DFT results

zinc-blende SiC, (110) slab, 9.3 Å film with H-terminated surfaces by HSE06@PBE → E_vac − E_VBM 5.69 eV
GeBi2Te4 in R-3m, no. 166, nanosheet, 2L by PBE+SOC → E_vac − E_VBM 4.75 eV
rutile (TiO2), (100) slab, 9.2-Å-thick slab by WC → E_vac − E_VBM 7.66 eV; vs measured: TiO2 (P42/mnm): ionisation energy 7.57 eV (single crystal, (001) face, UPS work function plus XPS valence-band edge)
MgZn3S4 in Pmn21, no. 31, (100) slab, 5.7-Å-thick slab by GGA-PBEsol → E_vac − E_VBM 6.16 eV